First-principles data

Formula  Case  Method  Theoretical electronic band gap [eV]  measured
wolframite NiWO₄  at 8 GPa  sX-LDA  4.0  NiWO4 (monoclinic wolframite, P2/c) at ambient pressure: band gap 3.0 eV (powder, 300 K, optical absorption)